Calculated properties

1. Ir2SbAsTe2 [Pc]: r²SCAN bulk modulus 140 GPa
2. LuCrSe3 [Pnma]: r2SCAN+rVV10 largest atomic moment 2.87 μB, magnetisation 0.00 T, lead of parallel spins over the best other order -2 meV per magnetic atom
3. Cu2CrSe4 [I-42m]: GGA-PBE theoretical least direct gap 0.39 eV
4. Mn2CoZnC [P4/mmm]: r²SCAN formation energy -0.1 eV per atom
5. NaSrAs [P-62m]: DD-r2SCANH with spin-orbit coupling theoretical band gap 2.0 eV
6. K5Te3 [I4/m]: GGA-PBE formation energy -1.0 eV per atom
7. GeF2 [P2_13]: r2SCAN+rVV10 volume 17 Å³ per atom [experiment: GeF2 (P212121): volume = 16.73 Å³/atom (diffraction)]
8. Ta3Re2Ir [P-3m1]: GGA-PBE net magnetic moment 0.0 μB per atom
9. CaRuGe4 [I4/mcm]: r²SCAN formation energy -0.3 eV per atom
10. Cs2RbHgF5 [Cmmm]: HSE theoretical least direct gap 3.66 eV
11. Ni3IrO6 [R-3]: r2SCAN+U net magnetic moment 0.3 μB per atom
12. LiFeS2 [Cm]: r²SCAN largest atomic moment 3.45 μB, magnetisation 0.00 T, lead of parallel spins over the best other order -418 meV per magnetic atom
13. calcite-type InBO3: HSE theoretical least direct gap 5.19 eV
14. TcPt [P-6m2]: r²SCAN net magnetic moment 0.0 μB per atom
15. TlCu2GaSe4 [I-42m]: HSE formation energy -0.5 eV per atom
16. SrBe3O4 [P-62c]: a learned potential, harmonic, on a structure that the potential relaxed and DFT didn't lowest optical phonon at Γ (negative if imaginary) by a learned potential 99 cm⁻¹, highest phonon at Γ without the LO shift by a learned potential 1019 cm⁻¹, lowest phonon among the waves that double the cell (negative if imaginary) by a learned potential 64 cm⁻¹, most imaginary phonon (negative, or 0 if there is none) by a learned potential 0 cm⁻¹, top of the phonon spectrum by a learned potential 1135 cm⁻¹, mean phonon frequency by a learned potential 535 cm⁻¹